Simulation summary

Sr2ZrSnO6 (P4/mcc) / SevenNet-l3i5 (machine-learned potential) / maximum zone-centre phonon frequency ω_max of the modelled cell 775.6 cm⁻¹ / energy relative to the ordered I4/m structure 7.641 meV per atom
Na4HgSb2 (R-3m) / DFT (PBEsol) / calculated bandgap energy 0.66 eV
Ge5Si3 (Cm), +4.5% uniaxial strain along [100], other dimensions held / HSE06@PBE / calculated bandgap energy 0.68 eV
Pd4In5Ga3 (P-43m) / MACE-MPA-0 (machine-learned potential) / B_0 71 GPa
1T-FeI2, +2% uniaxial strain along [11-20] / rev-vdW-DF2 / mean density of states in a window of roughly ±0.4 eV centred on E_F 1.054 states/eV per atom / largest atomic spin magnetic moment 3.344 Bohr magnetons / total energy per atom referenced to zero strain 1.940 meV per atom / uniaxial stress σ (positive in tension) 0.935 GPa [experiment: unstrained FeI2 (P-3m1): ordered moment 3.7 μB (for Fe)]
zircon-type ZrSiO4, +0.75% uniaxial strain along [001] / DFT (PBEsol) / average Poisson strain -0.236 %
Co3Ni2Si10 (Immm) / LAK / mean density of states in a window of roughly ±0.4 eV centred on E_F 0.196 states/eV per atom
GaScIn2N4 (Cm) / LAK / mean atomic volume 11.9 Å³/atom
PtP2 (P-3m1) / r2SCAN+rVV10 / mean density of states in a window of roughly ±0.2 eV centred on E_F 0.349 states/eV per atom
Hf3SnO8 (P-43m), at 2.5 GPa / SevenNet-l3i5 (machine-learned potential) / mean atomic volume 11.2 Å³/atom
TiVO4 (I-4m2), -2% biaxial strain in the (110) plane / DFT (PBEsol) / magnetic moment 0.15 μB/atom
B1 ZnO / BLYP / relative energy vs. the P42/mnm polymorph 227.7 meV per atom
TiMo (Pm-3m) / r2SCAN meta-GGA / ρ 7.586 g cm⁻³ / mean NN distance 2.735 Å / a 3.158 Å / smallest separation between any molybdenum atom and another atom 2.735 Å
Sn8S3Se3Te2 (Pm) / rev-vdW-DF2 / formation energy per atom -0.45 eV atom⁻¹
CdZn3Te4 (Cm), -1.5% biaxial strain in the (001) plane / PET-OMat-S (machine-learned potential) / mean atomic volume 30.7 Å³/atom
In2Ga2SeTe3 (Fmm2) / DFT (PBE) / formation energy per atom -0.34 eV atom⁻¹